First-principles data

* CGe3 [P-4m2, tetragonal]: DFT (r2SCAN) energy of formation 0.53 eV/atom
* CaLaRu2Sn2 [P4mm, tetragonal]: mBEEF volume 24.4 Å³/atom
* MnFe2ZnN [P4/mmm], +2% biaxial strain in the (110) plane: DFT (r2SCAN) net moment 1.64 μB/atom
* Pd2InF8 [C2/m, monoclinic], +1% uniaxial strain along [010], other dimensions held: PET-MAD-S 1.6 (machine-learned potential) lowest optical phonon at the zone centre (negative if imaginary) 70.03 cm⁻¹
* Sc2HfO5 [C2/c, monoclinic]: SevenNet-0 (machine-learned potential) bulk modulus 159 GPa
* CsRbK2ZnAs2 [R3m, rhombohedral]: hybrid DFT (HSE06) volume 41.0 Å³/atom
* HfTi2Ir9 [P-3m1, trigonal]: vdW-DF-C09 density of states within about 0.4 eV of the Fermi level 0.704 states/eV per atom
* In7NAs6 [R3m, rhombohedral]: DFT (r2SCAN) lattice constant a 4.218 Å, lattice constant c 72.38 Å, density 5.660 g/cm³, mean distance to the nearest neighbour 2.538 Å
* RbTlCuAuI4 [C2], +1% uniaxial strain along [100]: HSE06+BSE (remark: doubtful: the k-points may have missed a band edge, or a crossing of bands) energy of the lowest bright exciton 2.661 eV
* powellite (CaMoO4), +1.5% uniaxial strain along [110]: hybrid DFT (HSE06) lattice constant c 11.42 Å, density 4.196 g/cm³, mean distance to the nearest neighbour 1.878 Å, shortest distance from Mo to its first shell of neighbours 1.762 Å, longest distance from Mo to its first shell of neighbours 1.765 Å, mean transverse strain -0.436 %; vs measured: unstrained CaMoO4 (I41/a): density 4.25 g/cm³; unstrained CaMoO4 (scheelite, I41/a): a = 5.226, c = 11.43 Å (298 K, X-ray diffraction)
* YInSe2 [R3m, rhombohedral]: RPA@r2SCAN energy of formation -1.50 eV/atom
* Y6BiO12 [R-3, rhombohedral], -2.4% uniaxial strain along [0001]: DFT (PBEsol) volume 13.6 Å³/atom
* InAlS3 [C2/m]: r2SCAN+D3(BJ) mean distance from S to its 2 nearest neighbours 2.351 Å
* K3Au3P2 [R-3m, rhombohedral]: r2SCAN+D4 (remark: without LO-TO splitting) top optical phonon 346 cm-1
* Ti2RuNiAl2 [P-6m2, hexagonal]: DFT (r2SCAN) resistivity times mean free path, ρλ (along c) 10.13 10⁻¹⁶ Ω m²
* MgSi [Cmcm, orthorhombic]: DFT (r2SCAN) density of states within about 0.2 eV of the Fermi level 0.312 states/eV per atom, mean Fermi velocity 7.804 10⁵ m/s, Drude plasma energy (mean over directions) 5.813 eV, resistivity times mean free path, ρλ (mean over directions) 13.14 10⁻¹⁶ Ω m²
* 4H-SnS2 [P6_3mc, hexagonal], +1.8% shear strain between [0001] and [1-100]: evGW0@r2SCAN calculated band gap 2.63 eV; vs measured: unstrained SnS2 (4-layer polytype, P63mc): band gap 2.22 eV (optical absorption)
* HfRuAl2 [F-43m, cubic]: DFT (PBEsol) (remark: without LO-TO splitting) top optical phonon 336 cm-1
* ordered AlP0.6As0.4 [R3m, rhombohedral]: hybrid DFT (HSE06) energy of formation -0.68 eV/atom
* ordered NiGa0.25Al0.75 [P4/mmm, tetragonal]: PET-OMat-S (machine-learned potential) elastic constant C44 108.8 GPa, Poisson's ratio (Hill average) 0.316, longitudinal speed of sound in a polycrystal 6.063 km/s, transverse speed of sound in a polycrystal 3.144 km/s, elastic Debye temperature 456.5 K
* PdSeO4 [C2/c, monoclinic]: DD-RSH-CAM calculated band gap 5.55 eV
* Be4Zn4S5Se3 [P3m1, trigonal]: DFT (r2SCAN) density 3.990 g/cm³, mean distance to the nearest neighbour 2.226 Å, lattice constant a 3.704 Å, lattice constant c 24.34 Å, mean distance from the Be site to its 4 nearest neighbours 2.224 Å
* RbAg2AuS2 [C2/m, monoclinic], +1.6% biaxial strain in the (010) plane: DFT (r2SCAN) longest distance from Rb to its first shell of neighbours 4.219 Å
* NaAgF2 [P2_1/m, monoclinic]: hybrid DFT (HSE06) calculated band gap 2.52 eV